Calculated properties

Within r²SCAN+rVV10, CaAuAs [#194] is found to have a magnetization M of 0.0 μB/atom.
Within r²SCAN+rVV10, Bi2TeS2 [R-3m] is found to have a magnetization M of 0.0 μB/atom.
PbHfS3 [Pnma] was studied in DFT (r2SCAN), where its magnetization M equals 0.0 μB/atom.
CaRh6Si3As [#187] was studied in DFT (r2SCAN), where its magnetization M equals 0.0 μB/atom.
Within DFT (r2SCAN), Sm2RhGe2 [#12] (remark: 4f moments left out) is found to have a magnetization M of 0.0 μB/atom.
Y2PdSn [#11] was studied in r²SCAN+rVV10, where its magnetization M equals 0.0 μB/atom.
Hf3Ni7 [P-1] was studied in DFT (r2SCAN), where its magnetization M equals 0.0 μB/atom.
Within DFT (r2SCAN), Ti2MnFe3 [#194] is found to have a magnetization M of 1.2 μB/atom.
MnNi4Al3 [#166] was studied in DFT (r2SCAN) (remark: the magnetic order is undecided), where its magnetization M equals 0.0 μB/atom.
AgCoF5 [#15] was studied in hybrid DFT (HSE06), where its magnetization M equals 0.0 μB/atom.
Within DFT (r2SCAN), ScNi3Si2 [#191] (remark: the magnetic order is undecided) is found to have a magnetization M of 0.1 μB/atom.
Within DFT (r2SCAN), Y3ONS2 [#12] is found to have a magnetization M of 0.0 μB/atom.
Zr5As2Te4 [#12] was studied in r²SCAN+rVV10 (remark: the magnetic order is undecided), where its magnetization M equals 0.0 μB/atom.
Within DFT (r2SCAN), AuInSe2 [R-3m] is found to have a magnetization M of 0.0 μB/atom.
inverse Heusler Fe2CoSi was studied in DFT (PBEsol), where its magnetization M equals 1.2 μB/atom. In experiments on Fe2CoSi (F-43m), the saturation moment per atom is 1.248 μB (inverse Heusler Xa (Hg2CuTi type)).
bismuth nickelate [#14] was studied in DFT (r2SCAN) (remark: the magnetic order is undecided), where its magnetization M equals 0.2 μB/atom.
Fe11Si5 [#221] was studied in DFT (r2SCAN) (remark: the magnetic order is undecided), where its magnetization M equals 1.0 μB/atom.
Within hybrid DFT (HSE06), LaAsTe [#62] is found to have a magnetization M of 0.0 μB/atom.
Within r²SCAN+rVV10, Sc2TeSe2 [Fddd] is found to have a magnetization M of 0.0 μB/atom.
Pr2CuFeO6 [#14] was studied in r²SCAN+U+rVV10 (remark: 4f moments left out), where its magnetization M equals 0.3 μB/atom.
LaCo9Si4 [#140] was studied in DFT (r2SCAN), where its magnetization M equals 0.7 μB/atom.
Within r²SCAN+U, SnV6O12 [#87] (remark: the magnetic order is undecided) is found to have a magnetization M of 0.4 μB/atom.
Within DFT (r2SCAN), cementite (iron carbide) is found to have a magnetization M of 1.7 μB/atom. In the lab, Fe3C (Pnma) shows a saturation moment per atom of 1.2 μB (cementite, 291 K, average per Fe atom at 18 C).
Sr2Au3Ga5 [#72] was studied in DFT (r2SCAN), where its magnetization M equals 0.0 μB/atom.